Simulation summary

## Sc2O (space group I41/amd)
r²SCAN results
r2SCAN resistivity of a square wire of width 8 nm at room temperature, including any spin-orbit correction: 55.6 μΩ cm
Drude relaxation time at room temperature (r2SCAN, with any spin-orbit correction): 13.8 fs
phonon-limited resistivity at 77 K from the Ziman formula (r2SCAN, including any spin-orbit correction): 4.83 μΩ cm
plasma energy ħω_p calculated with r2SCAN, including any SOC shift: 2.59 eV
temperature coefficient of the phonon-limited resistivity at room temperature (r2SCAN, with any spin-orbit correction): 0.412 % per K
resistivity along the most resistive direction divided by that along the least resistive (r²SCAN, any spin-orbit correction included): 1.59

## ZrAl4C4 (space group P-3m1)
r²SCAN results
crystallographic density D_x: 3.86 g cm⁻³
signed distance to the hull of all other phases (positive above): 20 meV per atom
cohesive energy of the solid: 6.00 eV/atom
electronic density of states at the Fermi level N(E_F): 0.08 per eV per atom

## SrRhAl4 (space group Pmma)
r2SCAN+rVV10 results
formation energy per atom: -0.6 eV/atom

## Co₃Ni₂Y (space group P6/mmm), (30-31) surface plane
r²SCAN results
surface energy σ: 2.0 J/m^2

## GeS₃Si (space group P2₁/c), gap: HSE06, wavelength: 193, period: 100, width: 30, height: 270
Meep, on r2SCAN with the gap of HSE06 results
wire-grid polarizer extinction ratio at 193 nm: 54.5 dB
wire-grid polarizer transmittance at 193 nm: 9 %

## Sr6ScGa(BO3)6 (space group R-3)
r²SCAN results
high-frequency dielectric constant ε_∞ (r2SCAN): 3.12

## GaMg₂N₄Sb (space group Pmn2₁)
r²SCAN results
computed minimum direct energy gap: 1.86 eV

## Ti3Sn (space group Cmcm), wavelength: 633, thickness: 10
PBEsol, from the optical spectrum results
intraband plasma energy ħω_p: 2.37 eV

## GaN₃Sr₃ (space group P6₃/m)
r2SCAN+rVV10 results
atomic volume: 19 Å³/atom
expt.: volume 19.25 Å³/atom (235 K, diffraction)

## alpha-P₂Zn
DD-r2SCANH with spin-orbit coupling results
minimum direct energy gap less the fundamental gap with the dielectric-dependent hybrid DD-r²SCANH: 0.12 eV

## Ba4Ga4SnSe12 (space group P-421c)
DD-r2SCANH with spin-orbit coupling results
computed E_gap: 2.8 eV
expt.: band gap 2.16 eV (tetragonal)

## Cl₆K₃Tb (space group P2₁/c), (10-2) surface plane
r²SCAN results
surface energy σ: 0.2 J/m^2

## BCsLi₂S₃ (space group Pnma)
DD-r2SCANH with spin-orbit coupling results
minimum direct energy gap less the fundamental gap with the dielectric-dependent hybrid DD-r²SCANH: 0.07 eV

## rock-salt InTe
r2SCAN+rVV10, from the Fermi surface results
average plasma frequency ω_p: 6.77 eV

## Ba₈Nb₄O₂₄Ti₃ (space group P3m1)
r²SCAN results
crystallographic density D_x: 6.03 g cm⁻³
signed distance to the hull of all other phases (positive above): 20 meV per atom
cohesive energy of the solid: 6.45 eV/atom

## Cs₂SnTe₄Zn (space group I-42m)
r2SCAN+rVV10 results
crystallographic density D_x: 5.31 g cm⁻³
signed distance to the hull of all other phases (positive above): -6 meV per atom
cohesive energy of the solid: 2.89 eV/atom

## YAl (space group Pm-3m), (100) surface
r²SCAN results
surface energy σ: 1.4 J/m^2

## Cs₆RbS (space group C2/c)
r²SCAN results
shear modulus: 1 GPa
elastic modulus (E): 2 GPa

## Ge₂Sc (space group Cmcm)
GGA-PBEsol results
bulk modulus B_0: 90 GPa

## ordered MoTe₁.₅Se₀.₅ (space group P3m1)
an independent-particle absorption spectrum (r2SCAN, shifted to HSE06's gap) results
computed absorption onset offset E_onset − E_g: 0.55 eV
birefringence at a wavelength of 589 nm: 1.349
RI at 589 nm: 5.13

## Gd₂InNi₂ (space group Cmmm)
r²SCAN results
shear modulus: 37 GPa
elastic modulus (E): 96 GPa

## CGd₂I (space group P6₃/mmc)
r2SCAN, at 300 K with vibrations results
vibrationally corrected r²SCAN volume at room temperature: 23.91 Å³/atom

## Au₃Ca₂Y (space group Cmcm)
r2SCAN+rVV10 results
crystallographic density D_x: 8.67 g cm⁻³
signed distance to the hull of all other phases (positive above): 19 meV per atom
cohesive energy of the solid: 4.21 eV/atom
electronic density of states at the Fermi level N(E_F): 0.56 per eV per atom

## Ba₂O₅Te (space group C2/c)
HSE results
computed E_gap: 4.4 eV